{"compound": "ZrTa3Pt2Ge4", "space_group": "P-1", "method": "PBEsol", "density of states within about 0.4 eV of the Fermi level [states/eV per atom]": 0.393, "energy relative to the Cm order [meV/atom]": -10.76}
{"compound": "Ni3Ti", "space_group": "#194", "method": "PBEsol", "density of states within about 0.2 eV of the Fermi level [states/eV per atom]": 0.323, "energy relative to the I4/mmm structure [meV/atom]": -49.92}
{"compound": "Ca4AsS2Cl", "space_group": "I4/mmm", "method": "PBEsol", "remark": "without LO-TO splitting", "top optical phonon [cm⁻¹]": 235}
{"compound": "monoclinic ZrO2", "space_group": "P21/c", "experimental value": "band gap = 5.5 eV", "method": "HSE06", "calculated band gap [eV]": 5.22}
{"compound": "Hg3Mg2Se7Zn2", "space_group": "#160", "method": "TASK", "calculated smallest direct gap [eV]": 0.989}
{"compound": "ReRu2Sb", "space_group": "I4/mmm", "method": "LDA", "calculated band gap [eV]": 0.00}
{"compound": "CuPt-ordered In0.5Ga0.5Sb", "method": "SevenNet-l3i5 (machine-learned potential)", "energy relative to the R-3m structure [meV/atom]": -127.1}
{"compound": "Cd2Pb3S5", "space_group": "#160", "method": "LAK", "remark": "doubtful: it includes the strain energy of another functional's geometry", "energy of formation [eV per atom]": -0.80}
{"compound": "MnN2Si", "space_group": "#194", "system": "on the lattice of MnCN2", "method": "HSE06", "remark": "doubtful", "spin polarisation near the Fermi level [%]": 25.21}
{"compound": "Ag2Pt6Zn", "space_group": "#69", "method": "M11-L", "density of states within about 0.2 eV of the Fermi level [states/eV per atom]": 0.414}
{"compound": "ordered MnAl1.5Ga1.5", "space_group": "#21", "system": "-1.2% biaxial strain in the (001) plane", "method": "PBEsol+DMFT", "largest lasting moment of a d shell in the paramagnet [μB]": 1.745, "largest instantaneous moment of a d shell [μB]": 2.443}
{"compound": "Co3Si4W", "space_group": "#146", "method": "LAK", "density of states within about 0.2 eV of the Fermi level [states/eV per atom]": 0.700}
{"compound": "Al2Mo", "space_group": "#181", "method": "EAM (force field)", "remark": "doubtful: the cell is unstable against strain in DFT", "elastic constant C11 [GPa]": 152.7, "elastic constant C12 [GPa]": 100.4, "elastic constant C13 [GPa]": 81.76, "elastic constant C33 [GPa]": 215.9, "elastic constant C44 [GPa]": -57.47}
{"compound": "O2RbYb", "space_group": "#166", "method": "r2SCAN", "remark": "4f levels left out", "calculated smallest direct gap [eV]": 4.406}
{"compound": "Fe8NiPt", "space_group": "#156", "method": "EAM (force field)", "bulk modulus [GPa]": 120}
{"compound": "CoPtSi4", "space_group": "#166", "method": "PBEsol", "energy of formation [eV per atom]": -0.54}
{"compound": "Al6As6GaN", "space_group": "#8", "system": "on the lattice of GaAl6NP6", "method": "PBEsol", "remark": "doubtful: the gap is so narrow that the bands may be inverted", "mean electron mass [electron masses]": 0.17}
{"compound": "C6N12O16", "space_group": "#14", "experimental value": "volume = 12.14 Å³/atom (298 K, diffraction)", "method": "HSE06+D3", "volume [Å³ per atom]": 12.0}
{"compound": "Mg2PbS4Zn", "space_group": "#6", "method": "HSE06", "onset of strong absorption (10 per μm) [eV]": 3.135, "reflectance at 589 nm [%]": 17.61, "refractive index at 589 nm": 2.446, "extinction coefficient at 589 nm": 0.000, "refractive index at 193 nm": 2.329, "extinction coefficient at 193 nm": 1.456}
{"compound": "AuGaSe2", "space_group": "#72", "method": "rev-vdW-DF2", "hole mass (harmonic mean over directions) [m_e]": 0.167}
{"compound": "Cu2O5Sr2", "space_group": "#55", "system": "+1.2% uniaxial strain along [100]", "method": "r²SCAN+SOC", "density of states within about 0.4 eV of the Fermi level [states/eV per atom]": 0.464}
{"compound": "Al3Cu2HfNiSc2", "space_group": "#38", "method": "SCAN", "density of states within about 0.2 eV of the Fermi level [states/eV per atom]": 0.535}
{"compound": "Hg5Ta", "space_group": "#123", "method": "TM", "calculated band gap [eV]": 0.00}
{"compound": "ordered Rb0.5K0.5LiCdTe2", "space_group": "#21", "method": "r2SCAN", "shear modulus (Hill average) [GPa]": 9.11, "Young's modulus (Hill average) [GPa]": 23.74, "Poisson's ratio (Hill average)": 0.303, "longitudinal speed of sound in a polycrystal [km/s]": 2.674, "transverse speed of sound in a polycrystal [km/s]": 1.421}